First-principles data

At the MS1 level, Al4Ga2PSb5 in P3m1 shows a calculated min. direct gap of 0.430 eV. At the DD-r2SCANH level, the lanthanum gallium nitride LaGaN2 in P3_121 (-3.6% uniaxial strain along [0001]) shows a calculated min. direct gap of 4.226 eV. According to r2SCAN+rVV10, the rubidium tantalum telluride Rb3TaTe4 in I-43m has a calculated min. direct gap of 1.646 eV. At the HSE level, CTe2 in P4_2/mnm (at 3 GPa) shows a calculated min. direct gap of 0.816 eV. At the B1WC level, the barium indium oxide Ba2In2O5 in Ima2 (+1% biaxial strain in the (001) plane) shows a calculated min. direct gap of 2.018 eV. In experiments on Ba2In2O5 (Ima2), the optical gap is 2.94 eV (at an unstated temperature, by diffuse reflectance spectroscopy, on a polycrystal). At the HSE06@PBE level, the mercury beryllium sulfide HgBeS2 in R3m shows a calculated min. direct gap of 1.873 eV. According to r2SCAN0, Ag6O6S in R-3 has a calculated min. direct gap of 2.353 eV. At the RS-DDH level, Cs3F6Sb in R3 (on the lattice of Rb3SbF6) shows a calculated min. direct gap of 7.686 eV. At the HSE level, CdMg4S4Te in I4/m shows a calculated min. direct gap of 2.325 eV. At the PBE0 level, As3GaIn3P in P3m1 shows a calculated min. direct gap of 1.191 eV. At the DD-PBE0 level, the aluminum titanium oxide Al2TiO5 in Pnnm (on the lattice of Al2SiO5) shows a calculated min. direct gap of 6.933 eV. According to GGA-PBEsol, GeHfO4 in Cmmm (-3.6% biaxial strain in the (100) plane) has a calculated min. direct gap of 1.644 eV. According to HSE06+D3, LiO2Sb in P2_1/m has a calculated min. direct gap of 4.349 eV. At the rVV10 level, COS in R3m (at 6 GPa) shows a calculated min. direct gap of 3.908 eV. At the r²SCAN level, alpha-Bi2O3 (-2% uniaxial strain along [100]) shows a calculated min. direct gap of 2.914 eV. In experiments on unstrained Bi2O3 (β, tetragonal, P-421c), the band gap is 2.58 eV. According to HSE06+D3(BJ), alpha-Bi2O5Se (+4.5% biaxial strain in the (010) plane) has a calculated min. direct gap of 4.390 eV. At the PBE0@PBE level, Cd5Hg3S7Se in P3m1 (on the lattice of Hg3Zn5S7Se) shows a calculated min. direct gap of 1.848 eV. According to LC-ωPBE, the magnesium niobium oxide Mg3Nb6O11 in P-3m1 (+0.75% biaxial strain in the (10-10) plane) has a calculated min. direct gap of 6.759 eV. At the DD-PBE0 level, Ba4SbTe2I in I4/mmm shows a calculated min. direct gap of 1.372 eV. At the DD-r2SCANH level, NO2ScZr in I2_12_12_1 (at 8 GPa) shows a calculated min. direct gap of 4.172 eV. At the rVV10 level, C4H5N3O2 in P1 (at 6 GPa) shows a calculated min. direct gap of 1.682 eV. According to PBEsol+D3, AgK5O2Se in P4/mmm (+1% uniaxial strain along [001]) has a calculated min. direct gap of 1.604 eV. At the HSE level, Be2Ge2P3Sb in C2 shows a calculated min. direct gap of 1.425 eV and a directionally averaged hole effective mass (harmonic mean) of 0.218 m_0. At the WC level, the scandium lithium silver telluride Sc2LiAgTe4 in Ima2 shows a calculated min. direct gap of 0.410 eV. According to HSE, the scandium bismuth oxide ScBiO3 in Cc has a calculated min. direct gap of 3.937 eV. At the rev-vdW-DF2 level, Li6Ba4TaNbN8 in C2 shows a calculated min. direct gap of 2.651 eV. At the ωB97X level, La3Au3Sb4 in I-43d shows a calculated min. direct gap of 4.465 eV. As measured, it has a smallest direct gap of 0.7 eV (polycrystal, optical reflectivity). At the GGA-PBEsol level, FHfN in R-3m shows a calculated min. direct gap of 2.426 eV. At the HSE level, CdKSe4SnTl in I222 (on the lattice of KTlCdSnTe4) shows a calculated min. direct gap of 2.846 eV. According to r2SCANh, alpha-Mg2V2O7 in P21/c (-3% uniaxial strain along [010]) has a calculated min. direct gap of 4.551 eV, a strain energy of 4.919 meV/atom and a σ_uniaxial (tensile > 0) of -4.474 GPa. At the evGW0@r2SCAN level, La3NbO7 in Pnma (+2.4% biaxial strain in the (100) plane, other dimensions held) shows a calculated min. direct gap of 5.075 eV. At the GGA-PBEsol level, Ba2SbTaO6 in R-3 (at 6 GPa) shows a calculated min. direct gap of 1.433 eV.